With PET-OMat-S (machine-learned potential), we obtain for Ti₃ScSi₂ (Fmm2, orthorhombic) a bulk modulus of 117 GPa.
Calculations on CuLiCe₂O₂S₂ (P2₁/m, monoclinic) with SevenNet-l3i5 (machine-learned potential) yield a bulk modulus of 70 GPa.
Calculations on ZrSrN₂ (I4̄2d, tetragonal) with HSE yield a theoretical Eg of 3.24 eV.
Calculations on PtZrHfSe₆ (Cm, monoclinic) with HSE yield a theoretical Eg of 1.22 eV.
With GGA-PBEsol, we obtain for Al₄Ag (R3̄m, rhombohedral) ([11̄00] axis strained uniaxially by -3.6%) an average volume per atom of 16.0 Å^3/atom.
With GGA-PBEsol, we obtain for TlLaSe₂ (R3̄m, rhombohedral) a bulk modulus of 40 GPa.
Calculations on Sn₃ZrSe₈ (P3̄m1, trigonal) (applied [112̄0]–[0001] shear of +1.12%) with HSE06+D3 yield a mean NN distance of 2.697 angstrom, a shortest Sn–X distance (X in the first shell) of 2.684 angstrom and a longest center-to-vertex distance in the Sn coordination polyhedron of 2.712 angstrom.
With PET-OMat-S (machine-learned potential), we obtain for V11Co (Immm) (+2.4% uniaxial strain along [001], other dimensions held) an E_strained − E_unstrained of 4.873 meV atom⁻¹ and a uniaxial stress (tension positive) of 4.907 GPa.
Calculations on FeSn4 (P4/mcc) (+1.5% biaxial strain in the (001) plane) with N12 yield an average volume per atom of 22.2 Å^3/atom.
Calculations on Pb₇Se₅Te₂ (R3m, rhombohedral) with r²SCAN yield a formation energy of -0.44 eV atom⁻¹.
Calculations on HgNaPS₄ (I4̄, tetragonal) with r²SCAN+rVV10 yield an average volume per atom of 26.2 Å^3/atom.
With PET-OMat-S (machine-learned potential), we obtain for ZnCoIrTa (F4̄3m, cubic) a Voigt–Reuss–Hill shear modulus of 68.75 GPa, an aggregate Young's modulus Y (VRH) of 186.2 GPa, an elastic stiffness coefficient c11 of 257.9 GPa, an elastic stiffness coefficient c12 of 191.0 GPa, an elastic stiffness coefficient c44 of 110.9 GPa and a VRH Poisson's ratio of 0.354.
With HSE, we obtain for GaYI₂Cl₂ (P1̄, triclinic) (-2% (001) biaxial strain) (remark: doubtful) an effective mass of electrons of 1.16 m_0.
Calculations on W3FeS4 (P-1) with GGA-PBEsol yield a net spin moment of 0.42 μB per atom.
With r²SCAN, we obtain for GaTlF6 (R-3) a theoretical direct band gap of 3.655 eV.
Calculations on C₉H₁₀As₂ (P2₁, monoclinic) with HISS yield a theoretical Eg of 4.41 eV.
With DD-RSH-CAM, we obtain for Ti2FePdSb2 (I-42d) a theoretical Eg of 0.93 eV.
With r²SCAN+SOC, we obtain for Sc₅Sb₄S (I4/m, tetragonal) (remark: doubtful: it includes the strain energy of another functional's geometry) a formation energy of -1.30 eV atom⁻¹.
Calculations on CaS₂ (Pna2₁, orthorhombic) with HSE yield a theoretical direct band gap of 3.281 eV.
With HSE06+D3(BJ), we obtain for Al₄Te₂SeS (R3m, rhombohedral) a formation energy of -0.59 eV atom⁻¹.
In the lab, MgSiN2 (Pna21) shows a bulk modulus of 184 GPa (powder). With SevenNet-l3i5+D3(BJ) (machine-learned potential), we obtain for MgSiN₂ (Cm, monoclinic) a bulk modulus of 179 GPa.
With SevenNet-l3i5 (machine-learned potential), we obtain for W3Au (Pm-3n) (-0.8% uniaxial strain along [111]) an E_strained − E_unstrained of 0.312 meV atom⁻¹ and a uniaxial stress (tension positive) of -0.765 GPa.
With r²SCAN, we obtain for InY₃S₆ (Cmc2₁, orthorhombic) a density ρ of 4.032 g/cm^3, a mean NN distance of 2.578 angstrom, a lattice constant a of 10.72 angstrom, a lattice parameter b of 13.38 angstrom, a c lattice constant of 6.590 angstrom and an average of the 7 shortest interatomic distances from the Y site of 2.823 angstrom.
Calculations on Bi₃SbV₄O₁₆ (P2, monoclinic) ((100) in-plane biaxial strain of +1.6%, no out-of-plane cell relaxation) with HSE yield a theoretical Eg of 3.12 eV.
With GGA-PBEsol, we obtain for BeNa₂GeAs₂ (P3m1, trigonal) an average volume per atom of 21.2 Å^3/atom.
Calculations on Cd2Zn4S5Te (P3) (-4.5% biaxial strain in the (0001) plane, other dimensions held) with r²SCAN yield a mh* (harmonic average over directions) of 0.423 m_0, an E_strained − E_unstrained of 50.08 meV atom⁻¹ and a mean in-plane stress σ∥ (positive = tensile) of -8.325 GPa.
Calculations on Ni₆Pt₂LaCaB₂ (P6/mmm, hexagonal) (+2% (0001) biaxial strain) with TPSS yield a spectral reflectance at 589 nm of 57.48 %, a RI at 589 nm of 3.398, an extinction coefficient k at 589 nm of 3.553, a RI at 193 nm of 1.403 and an extinction coefficient k at 193 nm of 1.760.
With GGA-PBEsol, we obtain for Ga₄Au₃PdY₂ (P4̄m2, tetragonal) an average volume per atom of 18.8 Å^3/atom.
As measured, unstrained MnS2 (Pa-3) has an ordered moment of 5 μB (for Mn, 4.2 K). With rev-vdW-DF2+SOC, we obtain for MnS₂ (P3̄m1, trigonal) ((0001) in-plane biaxial strain of +3.6%, no out-of-plane cell relaxation) an average DOS within approximately ±0.2 eV of the Fermi level of 0.432 states/eV per atom, a largest local magnetic moment (spin contribution) of 2.893 μB and a maximum absolute local orbital moment of 0.002 μB.
With HSE, we obtain for Ag₂CaBaAs₂ (P3̄m1, trigonal) a theoretical Eg of 0.53 eV.
With PET-OMAD-S (machine-learned potential), we obtain for Sn₄InPd (P4/mmm, tetragonal) an elastic stiffness coefficient c11 of 82.68 GPa, an elastic stiffness coefficient c12 of 46.46 GPa, an elastic stiffness coefficient c13 of 48.29 GPa, an elastic stiffness coefficient c33 of 71.15 GPa and an elastic stiffness coefficient c44 of -4.87 GPa.
Calculations on SnCoCuSe₄ (Imma, orthorhombic) with HSE yield a theoretical Eg of 0.60 eV.